Calculated properties

## SrCoF4 (space group I4/mcm)
r²SCAN results
maximum local spin moment: 2.760 μ_B

## tetragonal Cr2 O7 Sn2 (space group I41/amd, No. 141)
PBE+U results
maximum local spin moment: 3.100 μ_B

## hexagonal CsMnF3 (space group P63/mmc, No. 194)
r²SCAN results
maximum local spin moment: 4.610 μ_B
observed: CsMnF3 (Pm-3m): ordered moment 4.77 μB (for Mn, 10 K, neutron powder diffraction)

## tetragonal Mn2 Na1 O4 Sc1 (space group P4/nmm, No. 129)
PBE+U results
maximum local spin moment: 4.500 μ_B

## orthorhombic Cl2 Cr2 O1 S1 (space group Pmm2, No. 25), at the lattice parameters of Cr2OSBr2
LDA results
maximum local spin moment: 3.231 μ_B

## monoclinic Mg3 Ni1 O12 Si4 (space group C2, No. 5)
PBE+U results
maximum local spin moment: 1.810 μ_B

## FeZn5O6 (space group Cm)
GGA-PBE results
maximum local spin moment: 3.288 μ_B

## LiMn4Fe3O12 (space group Im-3)
PBE+U results
maximum local spin moment: 4.260 μ_B

## MnGeO3 ilmenite, P = 10 GPa
GGA-PBEsol results
maximum local spin moment: 4.346 μ_B
observed: MnGeO3 (R-3): ordered moment 4.6 μB (for Mn, at 4.2 K, by neutron diffraction, on a powder)

## monoclinic Ni6 O8 Sn1 (space group Cc, No. 9)
PBE+U results
maximum local spin moment: 1.730 μ_B

## tetragonal Cu1 Mn1 Sb1 (space group I-4m2, No. 119), +2% (100) biaxial strain
WC results
maximum local spin moment: 3.912 μ_B
observed: unstrained Cu1 Mn1 Sb1 (cubic half-Heusler, F-43m): ordered moment 3.9 μB (for Mn)

## VOF (space group R-3m)
GGA-PBE results
maximum local spin moment: 1.923 μ_B